Calculated properties

crystal; symmetry; system; measured; functional; result
montroydite (HgO); Pnma; -; band gap = 2.2 eV (at an unstated temperature); optB88-vdW; "theoretical widest DOS gap near the Fermi level E_F 1.272 eV; theoretical energy separation between the highest filled and lowest empty states 1.272 eV"
hexagonal digallium trisulfide; -; Na-on-Ga substitution (site 2 of 2), 1/12 substitution; undoped Ga2S3 (monoclinic, Cc): band gap = 3.05 eV (single crystal, 300 K, thermoreflectance); optB86b-vdW; "theoretical widest DOS gap near the Fermi level E_F 1.720 eV; theoretical energy separation between the highest filled and lowest empty states 1.720 eV"
ZrTiSnS6; -; neutral missing Sn atom in a sheet, 36-site supercell; -; LDA; "theoretical widest DOS gap near the Fermi level E_F 0.477 eV; theoretical energy separation between the highest filled and lowest empty states 0.477 eV"
In4Se3S; Pm; neutral Se vacancy (site 1 of 3), 32-atom cell; -; HSE06+D3(BJ); "theoretical widest DOS gap near the Fermi level E_F 1.262 eV; theoretical energy separation between the highest filled and lowest empty states 1.262 eV"
Ge4S2SeTe; R3m; neutral Se-on-Te antisite, 32-atom cell; -; GW (G₀W₀@r2SCAN); "theoretical widest DOS gap near the Fermi level E_F 0.430 eV; theoretical energy separation between the highest filled and lowest empty states 0.430 eV"
Mg2HgZnSe4; I-42m; -; -; evGW@r2SCAN; "theoretical widest DOS gap near the Fermi level E_F 2.390 eV; theoretical energy separation between the highest filled and lowest empty states 2.390 eV"
SnGeO3; P2_1/c; -; -; HSE06; "theoretical widest DOS gap near the Fermi level E_F 2.853 eV; theoretical energy separation between the highest filled and lowest empty states 2.853 eV"
SnGe3SeTe3; Pm; In-on-Sn substitution, 1/4 substitution; -; HSE06; "theoretical widest DOS gap near the Fermi level E_F 0.201 eV; theoretical energy separation between the highest filled and lowest empty states 0.000 eV"
orthorhombic zinc silicon nitride; Pna2_1; Ru-on-Zn substitution, doped with 12.5% ruthenium; -; PBE0; "theoretical widest DOS gap near the Fermi level E_F 3.103 eV; theoretical energy separation between the highest filled and lowest empty states 3.103 eV; net μ_spin per cell 2 μB; maximum site-projected spin moment 1.264 μB"
SnGe3S2Te2; Pm; N-on-S substitution (5-fold site), 1/8 substitution; -; HSE06; "theoretical widest DOS gap near the Fermi level E_F 0.624 eV; theoretical energy separation between the highest filled and lowest empty states 0.000 eV"
ordered Cd0.6Zn0.4S; Imm2; -; -; HSE06; "theoretical widest DOS gap near the Fermi level E_F 2.450 eV; theoretical energy separation between the highest filled and lowest empty states 2.450 eV"
NaHgPO4; Cmcm; S-on-O substitution (site 2 of 2), 1/16 substitution; -; LDA; "theoretical widest DOS gap near the Fermi level E_F 0.800 eV; theoretical energy separation between the highest filled and lowest empty states 0.800 eV"
InGaSeTe; P3m1; neutral In-on-Ga antisite (site 3 of 3), 36-atom cell; -; HSE06+D3(BJ); "theoretical widest DOS gap near the Fermi level E_F 0.649 eV; theoretical energy separation between the highest filled and lowest empty states 0.649 eV"
Ba2La2NiTe2O12; R-3; neutral missing O atom (next to 1 Te), 38-site supercell; -; HSE06; "theoretical widest DOS gap near the Fermi level E_F 2.929 eV; theoretical energy separation between the highest filled and lowest empty states 2.929 eV; net μ_spin per cell 4 μB; maximum site-projected spin moment 1.758 μB"
Cd3ZnSe2Te2; Pmm2; neutral missing Te atom (next to 2 Cd and 2 Zn), 32-site supercell; -; HSE06; "theoretical widest DOS gap near the Fermi level E_F 1.545 eV; theoretical energy separation between the highest filled and lowest empty states 1.545 eV"
BaZnSe2; P42/m; Ga substituting for Zn, 1 in 8; -; HSE12; "theoretical widest DOS gap near the Fermi level E_F 2.142 eV; theoretical energy separation between the highest filled and lowest empty states 0.626 eV; net μ_spin per cell 1 μB; maximum site-projected spin moment 0.210 μB"